Simulation summary

compound	space group	system	theory	remark	result	measured
PbGeSeO6	P312	+1.5% uniaxial strain parallel to [0001]	N12	-	calculated energy band gap 2.0 eV	-
VCr2InB4	Pmmm	-	PET-OMat-S (machine-learned potential)	-	ΔE_f -0.4 eV per atom	-
ordered AlP0.6As0.4	C2	-	TASK	doubtful	m_e* 0.31 m_e	-
LaFe2Si2N	Cmmm	-	hybrid DFT (HSE06)	not the ground state	calculated energy band gap 0.0 eV	-
Cs2NiTe2	C2/m	-	DFT (PBEsol)	-	mass density 5.432 g cm⁻³; average nearest-neighbour interatomic distance 3.024 Å; cell length a 11.79 Å; unit-cell edge length b 8.184 Å; unit-cell edge length c 3.878 Å; lattice angle β of the conventional cell 108.7 °	-
VMo2Se4Te2	P3m1	-	TM	doubtful: it includes the strain energy of another functional's geometry	ΔE_f -0.6 eV per atom	-
silver tetracyanoborate	P-43m	pressure: 6 GPa	B1WC	-	calculated energy band gap 5.7 eV	-
N-niobium(V) oxide	C2/m	biaxially strained by -1.2% in the (001) plane	hybrid DFT (HSE06)	-	longest O bond length in the first coordination shell 1.986 Å; out-of-plane strain ε_⊥ for the (001) orientation 0.556 %	-
TiAu2Ag6	P-1	on the lattice of MnAu2Ag6	PBEsol+DMFT	-	largest screened d-shell local moment in the paramagnetic phase 0.451 Bohr magnetons; maximum instantaneous local moment of a d shell 1.733 Bohr magnetons; mass enhancement factor 1.252	-
1T-platinum(IV) sulfide	P-3m1	-	GFN1-xTB (tight binding)	doubtful: it relaxed to a cell whose proportions differ from the given one's by over 8%	average volume per atom 16 A^3/atom	volume = 18.26 Å³/atom (diffraction)
Cs3Ag2Cl3IBr	I-4m2	-	DFT (PBEsol)	-	m_h* (harmonic average over directions) 0.694 m_e	-
C20H12F2N4O4	C2/c	+1.5% equibiaxial strain in (100), other strain components zero	optB88-vdW	-	calculated energy band gap 1.5 eV	-
PbGe14Si	P3m1	pressure: 3 GPa	hybrid DFT (HSE06)	-	calculated energy band gap 0.0 eV	-
MnFeCo6	Cmmm	-	DFT (PBEsol)	doubtful	v_L (polycrystal) 6.205 km s⁻¹; transverse elastic wave velocity in the polycrystal 3.655 km s⁻¹; elastic-constant Debye temperature T_D 553.4 K	-
ScHf2VC4	P2/m	-	DFT (r2SCAN)	-	mean bond length between the V site and its 6 nearest neighbours 2.194 Å	-
MgCu2SiS2Se2	C2	-	PET-MAD-S 1.6 (machine-learned potential)	without LO-TO splitting	highest optical phonon frequency at Γ 467 cm-1	-
C3HClTe3	P21/c	pressure: 4 GPa	r2SCAN+D3(BJ)	-	calculated smallest direct gap 1.016 eV	-
HfPtO4	Cmmm	Cmmm starting structure	MS-PBEl	-	calculated smallest direct gap 0.810 eV	-
Ba2SrMgTe4	P2/m	-	DFT (PBEsol)	-	calculated energy band gap 1.3 eV	-
Au7Al3	C2/m	-	SCAN+rVV10	-	average DOS within approximately ±0.2 eV of the Fermi level 0.228 states/eV per atom	-
Cr4GaTe4Se4	F-43m	-	DFT (LDA)	doubtful: a missing or small moment may come from starting with too little spin, or none	average DOS within approximately ±0.4 eV of the Fermi level 0.676 states/eV per atom	-
MnPd3Zn4	P4/mmm	-	DFT (LDA)	doubtful: it includes the strain energy of another functional's geometry	ΔE_f -0.4 eV per atom	-
SrCd2InGe	I4mm	-	r2SCAN+rVV10	-	calculated energy band gap 0.0 eV	-
Cs2CaZn2S4	C2/m	-	PET-OMAD-S (machine-learned potential)	without LO-TO splitting	highest optical phonon frequency at Γ 319 cm-1	-